Computed values

Calculations on Sc2InAlGaN5 in Imm2 with SevenNet-0 (machine-learned potential) yield a formation energy of -0.92 eV atom⁻¹. With rev-vdW-DF2, we obtain for Sn2SSe in Amm2 a formation energy of -0.52 eV atom⁻¹. With PBE+D3(BJ), we obtain for HfSTe in P3m1 a formation energy of -1.25 eV atom⁻¹. Calculations on Cd2AsBr in P3m1 with MACE-MPA-0 (machine-learned potential) yield a formation energy of -0.39 eV atom⁻¹. Calculations on Ti2NbVO8 in P1 with optB88-vdW (remark: doubtful: it includes the strain energy of another functional's geometry) yield a formation energy of -3.13 eV atom⁻¹. Calculations on a sheet of Ga8Te3SeS4 with vdW-DF (remark: doubtful: it includes the strain energy of another functional's geometry) yield a formation energy of -0.43 eV atom⁻¹. With RPBE, we obtain for Co3Pd in Pmm2 (remark: doubtful: it includes the strain energy of another functional's geometry) a formation energy of 0.15 eV atom⁻¹. Calculations on Ga10Sb7PAs2 in Pm with revPBE (remark: doubtful: it includes the strain energy of another functional's geometry) yield a formation energy of -0.19 eV atom⁻¹. With MACE-MPA-0 (machine-learned potential), we obtain for HfZr2GeO8 in Pmmm a formation energy of -3.05 eV atom⁻¹. With PET-OMat-S (machine-learned potential), we obtain for a two-dimensional crystal of WMoTe4 in Pmn21 (number of layers: 1) (remark: doubtful: it includes the strain energy of another functional's geometry) a formation energy of -0.17 eV atom⁻¹. With DFT-PBE, we obtain for NbTiN2 in P3m1 a formation energy of -1.06 eV atom⁻¹. Calculations on CsRb3Au4 in P4/mmm with PET-MAD-S 1.6 (machine-learned potential) yield a formation energy of -0.30 eV atom⁻¹. With MS2, we obtain for a two-dimensional crystal of TiMoTe2Se2 (remark: doubtful: it includes the strain energy of another functional's geometry) a formation energy of -0.61 eV atom⁻¹. In experiments on BN (P63mc), the formation enthalpy is -263.2 kJ/mol (powder, 298.15 K, fluorine bomb calorimetry). With MACE-MPA-0 (machine-learned potential), we obtain for w-BN in P63mc a formation energy of -1.25 eV atom⁻¹. Calculations on a two-dimensional crystal of W2S3Se in Cm (number of layers: 1) with PET-MAD-S 1.6+D3(BJ) (machine-learned potential) yield a formation energy of -0.83 eV atom⁻¹. Calculations on Hf2TeSO10 in Pmc21 with DFT-r2SCAN (remark: doubtful: it includes the strain energy of another functional's geometry) yield a formation energy of -2.25 eV atom⁻¹.